Rb2GaAlSn4 (space group P21) by DFT-HSE06 -> calculated VBM–CBM gap 0.91 eV
Hg3 O2 (space group #155) by DFT-HSE06 -> calculated VBM–CBM gap 2.10 eV
TiTc2Sb (space group Fm-3m) by DFT-PBEsol -> calculated VBM–CBM gap 0.00 eV
Nb3 Si8 Tc1 (space group #139) by DFT-r2SCAN -> calculated VBM–CBM gap 0.00 eV
ordered Ga<sub>0.2</sub>Al<sub>0.8</sub>As (space group #160) by DFT-HSE06 -> calculated VBM–CBM gap 2.15 eV
rocksalt CaSe by r2SCAN+rVV10 -> calculated VBM–CBM gap 2.45 eV [lab value: band gap = 3.85 eV]
Ge1 Rb1 Sb1 Sn1 Te1 (space group #77) by DFT-HSE06 -> calculated VBM–CBM gap 0.51 eV
ordered W<sub>0.5</sub>Mo<sub>0.5</sub>O<sub>3</sub> (space group #146) by DFT-HSE06 -> calculated VBM–CBM gap 3.30 eV
Au1 Cu1 O2 Tl2 (space group #22) by r2SCAN+U -> calculated VBM–CBM gap 1.14 eV
Ca2 Mg1 Sr6 Te9 (space group #164) by DFT-r2SCAN -> calculated VBM–CBM gap 1.91 eV
weberite-type La<sub>3</sub>TaO<sub>7</sub> by DFT-HSE06 -> calculated VBM–CBM gap 5.03 eV [lab value: band gap = 4.6 eV (orthorhombic weberite)]
B4 Dy1 Ni1 (space group #55) by DFT-r2SCAN (remark: 4f levels left out) -> calculated VBM–CBM gap 0.00 eV
As2 Cl2 Zn1 (space group #166) by HSE06+D3 -> calculated VBM–CBM gap 2.30 eV
Ge4 Hf1 S6 (space group #2) by DFT-HSE06 -> calculated VBM–CBM gap 1.90 eV
baddeleyite TiO<sub>2</sub> by DFT-HSE06 -> calculated VBM–CBM gap 3.80 eV [lab value: TiO2 (tetragonal): band gap = 3.05 eV]
Ba3TeO6 (space group P-1) by DFT-r2SCAN -> calculated VBM–CBM gap 4.07 eV
LaC2 (space group Immm) by DFT-r2SCAN -> calculated VBM–CBM gap 0.00 eV [lab value: LaC2 (phase not stated): band gap = 0 eV (a metal, no gap)]
In3 K1 Mg3 Na2 Pb3 Se12 (space group #10) by DFT-HSE06 -> calculated VBM–CBM gap 1.38 eV
Mg1 O1 (space group #194) by DFT-HSE06 -> calculated VBM–CBM gap 6.23 eV [lab value: Mg1 O1 (rocksalt, Fm-3m): band gap = 7.5 eV (direct)]
Al2 As4 Hg1 Si3 (space group #5) by G0W0 with spin-orbit coupling -> calculated VBM–CBM gap 1.82 eV
Be6Al6C3Se5S4 (space group P1) by DFT-HSE06 -> calculated VBM–CBM gap 2.50 eV
half-Heusler LiInSi by r2SCAN+rVV10 -> calculated VBM–CBM gap 0.35 eV
Br3 F13 Sr2 (space group #2) by an optimally tuned hybrid with spin-orbit coupling -> calculated VBM–CBM gap 9.28 eV
Ag2 Se1 Si1 Te2 (space group #36) by HSEsol -> calculated VBM–CBM gap 1.13 eV